PBEsol gives cubic neodymium nickel carbide NdNi3C (Pm-3m) a lattice parameter a of 3.965 Å, a density of 8.853 g/cm3, a nearest-neighbor distance averaged over all atoms of 2.147 Å, a minimum first-shell coordination distance d_min of Nd of 2.804 Å and a longest Nd–neighbour distance in the first coordination sphere of 2.804 Å.
PBE+U gives rhombohedral zinc iron nickel oxide Zn2Fe3NiO8 (R-3m) a lattice parameter a of 6.023 Å and a unit-cell edge length c of 14.64 Å.
PBEsol gives trigonal NiMnAsBr (P3m1) (under an applied pressure of 8 GPa) a lattice parameter a of 3.431 Å, a unit-cell edge length c of 5.977 Å, a density of 7.315 g/cm3, a nearest-neighbor distance averaged over all atoms of 2.409 Å, a minimum first-shell coordination distance d_min of Ni of 2.314 Å and a longest Ni–neighbour distance in the first coordination sphere of 2.628 Å.
PBEsol predicts that Pb2TeS (R-3m) has a lattice parameter a of 4.355 Å, a unit-cell edge length c of 21.30 Å, a density of 8.173 g/cm3, a nearest-neighbor distance averaged over all atoms of 3.028 Å, a minimum first-shell coordination distance d_min of Pb of 2.974 Å and a longest Pb–neighbour distance in the first coordination sphere of 3.189 Å.
r²SCAN gives rhombohedral scandium yttrium oxide ScYO3 (R3c) (-2.25% uniaxial deformation along [0001]) a lattice parameter a of 5.597 Å, a unit-cell edge length c of 14.09 Å, a density of 4.740 g/cm3, a nearest-neighbor distance averaged over all atoms of 2.103 Å, a minimum first-shell coordination distance d_min of O of 2.070 Å and a longest O–neighbour distance in the first coordination sphere of 2.362 Å. In the lab, unstrained ScYO3 (perovskite, Pnma) shows a density of 4.931 g/cm³ (from unit-cell volume).
rev-vdW-DF2 predicts that InB4Sb5 (R3m) has a lattice parameter a of 3.663 Å, a unit-cell edge length c of 55.27 Å, a density of 5.948 g/cm3 and a nearest-neighbor distance averaged over all atoms of 2.350 Å.
PBE predicts that cubic Fe16Zr6GeSi6 (Fm-3m) has a lattice parameter a of 11.48 Å.
PBEsol predicts that cubic intermetallic Li2AgSn (F-43m) has a lattice parameter a of 6.490 Å, a density of 5.843 g/cm3, a nearest-neighbor distance averaged over all atoms of 2.810 Å, a minimum first-shell coordination distance d_min of Ag of 2.810 Å and a longest Ag–neighbour distance in the first coordination sphere of 2.810 Å. Experimentally, it has a = 6.552 Å (diffraction).
PBE predicts that rhombohedral TiMg2GeO6 (R3) has a lattice parameter a of 5.063 Å, a unit-cell edge length c of 13.92 Å, a density of 4.274 g/cm3, a nearest-neighbor distance averaged over all atoms of 1.918 Å, a minimum first-shell coordination distance d_min of Mg of 2.053 Å and a longest Mg–neighbour distance in the first coordination sphere of 2.196 Å.
LDA predicts that tetragonal tungsten molybdenum oxide W3MoO12 (P4/mmm) (under an applied pressure of 3 GPa) has a lattice parameter a of 7.542 Å, a unit-cell edge length c of 3.771 Å, a density of 6.498 g/cm3, a nearest-neighbor distance averaged over all atoms of 1.884 Å, a minimum first-shell coordination distance d_min of Mo of 1.879 Å and a longest Mo–neighbour distance in the first coordination sphere of 1.886 Å.
LDA predicts that monoclinic lanthanum yttrium scandium oxide LaYSc2O6 (Cm) (+1% equibiaxial strain in (001)) has a lattice parameter a of 13.33 Å, a cell length b of 3.456 Å, a unit-cell edge length c of 6.285 Å, a density of 5.385 g/cm3, a nearest-neighbor distance averaged over all atoms of 2.082 Å and a minimum first-shell coordination distance d_min of Sc of 1.972 Å.
PBE predicts that CrNBr (Cmmm) (at 6 GPa) has a lattice parameter a of 6.235 Å, a cell length b of 9.112 Å, a unit-cell edge length c of 3.045 Å, a density of 5.603 g/cm3, a nearest-neighbor distance averaged over all atoms of 2.084 Å and an average first-shell bond length around the Cr site of 1.936 Å.
PBE+U gives rhombohedral NiK2S2O6 (R-3m) a lattice parameter a of 5.354 Å and a unit-cell edge length c of 18.62 Å.
PBE+U gives trigonal barium chromium oxide BaCrO3 (P-3m1) a lattice parameter a of 5.703 Å and a unit-cell edge length c of 13.91 Å.
PBEsol predicts that tetragonal MoSiC2 (P-4m2) (+3% equibiaxial strain in (001)) has a lattice parameter a of 3.210 Å, a unit-cell edge length c of 4.634 Å, a density of 5.150 g/cm3, a nearest-neighbor distance averaged over all atoms of 1.955 Å, a minimum first-shell coordination distance d_min of Mo of 2.031 Å and a longest Mo–neighbour distance in the first coordination sphere of 2.031 Å.
PBEsol gives Al8C3N4 (R-3m) (at 2.5 GPa) a lattice parameter a of 3.201 Å, a unit-cell edge length c of 55.22 Å, a density of 3.129 g/cm3, a nearest-neighbor distance averaged over all atoms of 1.881 Å, a minimum first-shell coordination distance d_min of N of 1.837 Å and a longest N–neighbour distance in the first coordination sphere of 1.967 Å. Measurements on Al8C3N4 (R-3m) at ambient pressure find a = 3.211, c = 55.08 Å (X-ray diffraction) and a density of 3.05 g/cm³.
PBEsol gives tetragonal Y3Si6N11 (P4bm) (-0.5% equibiaxial strain in (001)) a lattice parameter a of 9.840 Å, a unit-cell edge length c of 4.856 Å, a density of 4.163 g/cm3, a nearest-neighbor distance averaged over all atoms of 1.810 Å, a minimum first-shell coordination distance d_min of Si of 1.674 Å and a longest Si–neighbour distance in the first coordination sphere of 1.751 Å.
r²SCAN gives TaTi2C2Si (P-6m2) a lattice parameter a of 3.104 Å, a unit-cell edge length c of 17.66 Å, a density of 7.412 g/cm3, a nearest-neighbor distance averaged over all atoms of 2.233 Å, a minimum first-shell coordination distance d_min of Si of 2.658 Å and a longest Si–neighbour distance in the first coordination sphere of 2.693 Å.
PBE predicts that orthorhombic intermetallic NbWMo6 (Pmmm) (+1.2% uniaxial deformation along [100]) has a lattice parameter a of 3.216 Å, a cell length b of 6.344 Å, a unit-cell edge length c of 6.345 Å, a density of 10.93 g/cm3, a nearest-neighbor distance averaged over all atoms of 2.752 Å and a minimum first-shell coordination distance d_min of W of 2.762 Å.
PBEsol gives tetragonal strontium zinc nitride Sr2ZnN2 (I4/mmm) (+1% equibiaxial strain in (001)) a lattice parameter a of 3.855 Å, a unit-cell edge length c of 12.64 Å, a density of 4.751 g/cm3, a nearest-neighbor distance averaged over all atoms of 2.090 Å, a minimum first-shell coordination distance d_min of Zn of 1.820 Å and a longest Zn–neighbour distance in the first coordination sphere of 1.820 Å. Experiment gives unstrained Sr2ZnN2 (I4/mmm) a = 3.857, c = 12.935 Å (diffraction).
r²SCAN predicts that MoPt2-type Ni2V (-1% uniaxial deformation along [100]) has a lattice parameter a of 2.478 Å, a cell length b of 3.560 Å, a unit-cell edge length c of 7.524 Å, a density of 8.424 g/cm3, a nearest-neighbor distance averaged over all atoms of 2.478 Å and a minimum first-shell coordination distance d_min of Ni of 2.478 Å. Experimentally, Ni2V (Immm) has a = 2.559, b = 3.549, c = 7.641 Å (diffraction, on the paper's own axes).
PBE predicts that paraelectric lithium niobate has a lattice parameter a of 5.221 Å, a unit-cell edge length c of 13.79 Å, a density of 4.524 g/cm3 and a nearest-neighbor distance averaged over all atoms of 1.987 Å. Measurements on it find a = 5.138, c = 13.499 Å (diffraction). Measurements on LiNbO3 (R3c) find a density of 4.64 g/cm³ (298 K).
PBE+D3(BJ) predicts that tetragonal HgClI (P-4m2) has a lattice parameter a of 4.343 Å, a unit-cell edge length c of 10.78 Å, a density of 5.927 g/cm3 and a nearest-neighbor distance averaged over all atoms of 2.686 Å.
PBE predicts that orthorhombic tridymite (silica) (C2221) (-1% equibiaxial strain in (001)) has a lattice parameter a of 4.984 Å, a cell length b of 8.813 Å, a unit-cell edge length c of 8.415 Å, a density of 2.159 g/cm3, a nearest-neighbor distance averaged over all atoms of 1.630 Å and a minimum first-shell coordination distance d_min of O of 1.625 Å. Experiment gives SiO2 (C2221) a = 5.034, b = 8.755, c = 8.212 Å (diffraction, on the paper's own axes). Experiment gives unstrained SiO2 (α-tridymite, C2221) a density of 2.26 g/cm³ (natural mineral).